DFT results

With PBEsol, we obtain for orthorhombic SbPO₄ (antimony phosphate) (space group Cmcm, orthorhombic) (remark: without LO-TO splitting) a highest phonon wavenumber at q = 0 (without LO–TO splitting) of 1033 cm-1. In the lab, SbPO4 (monoclinic layered, P21/m) shows a highest zone-centre phonon of 1053 cm⁻¹ (powder, 300 K, Raman scattering).
Calculations on γ-titanium aluminide (space group P4/mmm, tetragonal) (uniaxial strain ∥ [001]: -3%) with HISS (remark: without LO-TO splitting) yield a highest phonon wavenumber at q = 0 (without LO–TO splitting) of 326 cm-1.
With r2SCAN+D3(BJ)-ATM, we obtain for orthorhombic hafnium zirconium titanium oxide (Hf₂ZrTiO₈) (space group Cmm2, orthorhombic) (remark: without LO-TO splitting) a highest phonon wavenumber at q = 0 (without LO–TO splitting) of 806 cm-1.
With PBEsol, we obtain for rhombohedral magnesium cadmium zinc selenide (MgCd₂Zn₂Se₅) (space group R3m, rhombohedral) (remark: without LO-TO splitting) a highest phonon wavenumber at q = 0 (without LO–TO splitting) of 309 cm-1.
Calculations on trigonal ZnSrAsH (space group P3m1, trigonal) with MACE-MPA-0+D3(BJ) (machine-learned potential) (remark: without LO-TO splitting) yield a highest phonon wavenumber at q = 0 (without LO–TO splitting) of 1198 cm-1.
With PBEsol, we obtain for orthorhombic Ag₂CuSn intermetallic (space group Imm2, orthorhombic) (remark: without LO-TO splitting) a highest phonon wavenumber at q = 0 (without LO–TO splitting) of 167 cm-1.
Calculations on orthorhombic As₂S₃ (arsenic trisulfide) (space group Pmn2₁, orthorhombic) with rVV10 (remark: without LO-TO splitting) yield a highest phonon wavenumber at q = 0 (without LO–TO splitting) of 359 cm-1.
With PBEsol, we obtain for cubic AlAs (aluminum arsenide) (space group Pa3̄, cubic) (using the GaAs cell parameters) (remark: without LO-TO splitting) a highest phonon wavenumber at q = 0 (without LO–TO splitting) of 346 cm-1. When unstrained AlAs (zinc blende, F-43m) is measured, the highest zone-centre phonon is 363 cm⁻¹ (Raman).
Calculations on MgPbHg2S4 (space group Cm) (on the lattice of MgCdHg2S4) with PBEsol (remark: without LO-TO splitting) yield a highest phonon wavenumber at q = 0 (without LO–TO splitting) of 388 cm-1.
Calculations on ZrTe (space group P-6m2) (+2.4% biaxial strain in the (10-10) plane) with PET-OMat-S (machine-learned potential) (remark: without LO-TO splitting) yield a highest phonon wavenumber at q = 0 (without LO–TO splitting) of 192 cm-1.
With PET-OMAD-S (machine-learned potential), we obtain for Tl3InP2Sb2 (space group C2) (on the lattice of Tl3InP2Bi2) (remark: without LO-TO splitting) a highest phonon wavenumber at q = 0 (without LO–TO splitting) of 277 cm-1.
Calculations on orthorhombic hafnium gallium phosphide (Hf₂GaP) (space group Cmcm, orthorhombic) with PET-OMat-S (machine-learned potential) (remark: without LO-TO splitting) yield a highest phonon wavenumber at q = 0 (without LO–TO splitting) of 389 cm-1.
Calculations on monoclinic magnesium tungsten sulfide (MgWS₄) (space group P2/c, monoclinic) with PBEsol (remark: without LO-TO splitting) yield a highest phonon wavenumber at q = 0 (without LO–TO splitting) of 448 cm-1.
Calculations on tetragonal Zr₂Cu₃ intermetallic (space group P4/nmm, tetragonal) with r2SCAN (remark: without LO-TO splitting) yield a highest phonon wavenumber at q = 0 (without LO–TO splitting) of 237 cm-1.
With PBEsol, we obtain for InGa5Sb6 (space group R3) (-1% biaxial strain in the (0001) plane) (remark: without LO-TO splitting) a highest phonon wavenumber at q = 0 (without LO–TO splitting) of 223 cm-1.
Calculations on monoclinic AlTaO₄ (aluminum tantalate) (space group P2/c, monoclinic) with r2SCAN (remark: without LO-TO splitting) yield a highest phonon wavenumber at q = 0 (without LO–TO splitting) of 863 cm-1.